TiRuGe (space group Pnma) | HSE06 | density of electronic states g(E) within roughly 0.4 eV on either side of the Fermi level 0.192 states/eV per atom
YScN2 (space group C2/m), neutral Y_Sc center (site 2 of 2), 32-atom host supercell | HSE06 | theoretical max. energy gap near E_F 1.016 eV | theoretical ε(lowest unoccupied) − ε(highest occupied) 1.016 eV
Pb3Sn2S5 (100) (space group C2/m), 10.6 Å thick | r2SCAN | VBM depth below vacuum 5.05 eV
Ti2Pd2In, (100) film, roughly 11 angstroms thick, using the ordered phase's crystallographic axes | PBEsol+DMFT | largest screened d-shell local moment in the paramagnetic phase 0.643 μ_B | max. d-shell μ_inst 1.736 μ_B | quasiparticle mass enhancement 1/Z 1.361
ScSe2 (space group C2/m) | HSE06 | volume per atom 24.5 Å³ per atom
Ta4PtNi (101) (space group P4/mcc), 3.9 Å thick | HSE06 | workfunction 4.34 eV
In3AlO6 (space group R-3), Zn substituting for Al (site 1 of 2), 1 in 4 | r2SCAN | cell spin magnetic moment 1 μ_B | maximum atom-resolved spin moment 0.128 μ_B
cuprite cuprous oxide (311), 5.1 Å thick | HISS | theoretical direct gap E_g,dir 2.526 eV; vs experimental value: bulk Cu2O (Pn-3m): band gap = 2.1 eV (direct)
Ca3MgAg2 (110) (space group P4/mmm), 10.3 Å thick | HSE06 | density of electronic states g(E) within roughly 0.2 eV on either side of the Fermi level 0.640 states/eV per atom
stannite Cu2HgSnS4, Mo_Hg center, substituted fraction x = 1/4 | PBEsol (remark: doubtful: the moment doesn't fit the electron count, so bands are partly filled on this k-mesh) | theoretical ε(lowest unoccupied) − ε(highest occupied) 0.000 eV
BaBi2O6 (space group Fddd) | PBEsol | volume per atom 17.2 Å³ per atom
ZrSc3N4 (space group Pm-3m), neutral V_Zr center, 32-atom host supercell | rev-vdW-DF2 | density of electronic states g(E) within roughly 0.4 eV on either side of the Fermi level 0.052 states/eV per atom
CN (space group Pnnm) | HSE06 | a-axis length 3.913 angstrom | unit cell dimension b 5.261 angstrom | unit-cell edge length c 2.357 angstrom; vs experimental value: a = 3.935 Å (single crystal, synchrotron single-crystal XRD, on the paper's own axes)
strontium scandate (SrSc2O4) (space group Fd-3m), neutral V_Sr center, 56-atom host supercell, chemical potentials taken from the elemental phases | r2SCAN (remark: doubtful: it includes the strain energy of another functional's geometry) | defect formation energy 9.46 eV
ScHfZn2 (space group P4/mmm), (110) surface, 6.9 Å film | HSE06 (remark: doubtful: it includes the strain energy of another functional's geometry) | E_surf 1.66 J m-2
MgNb2S4 (space group Pnnm), (001) surface, 6.7 Å film | HSE06 | theoretical direct gap E_g,dir 0.562 eV
Ba3RuN3 (0001) (space group P6_3/m), 10.9 Å thick | HSE06 | electron affinity 2.20 eV
Fe2Co4PdPt5 (space group Cm) | EAM (force field) (remark: doubtful: the cell and its end members may not have kept one structure) | ΔH_mix relative to FeCo2Pd3 (P3m1) and FeCo2Pt3 (P3m1) -3.877 meV atom⁻¹
Pd4CoNi3Ge4 (space group I-42m) | r2SCAN | calculated density 9.768 g/cm³ | mean nearest-neighbour (NN) spacing 2.376 angstrom | a-axis length 5.092 angstrom | unit-cell edge length c 12.47 angstrom | average distance between Ni and its 8 nearest neighbours 2.453 angstrom | average distance between Co and its 8 nearest neighbours 2.428 angstrom
YbNiC2 (space group Amm2), neutral V_C center, 32-atom host supercell, chemical potentials taken from the elemental phases | PBEsol | defect formation energy 2.18 eV
GaAl3P3As (space group Amm2), neutral Ga_As center, 32-atom host supercell | TM (remark: doubtful: the moment doesn't fit the electron count, so bands are partly filled on this k-mesh) | cell spin magnetic moment 1.333 μ_B | maximum atom-resolved spin moment 0.239 μ_B
SnGeBi4Te8 (space group P2/m) | r²SCAN+rVV10 | hole effective mass (harmonic mean over directions) 0.355 m_0
Mg8In6AlCd (space group I4/mmm) | r2SCAN | volume per atom 22.0 Å³ per atom
BaWO4 (space group C2/c), Ge substituting for O, 1 in 16 | PBEsol | ΔE_sub 7.05 eV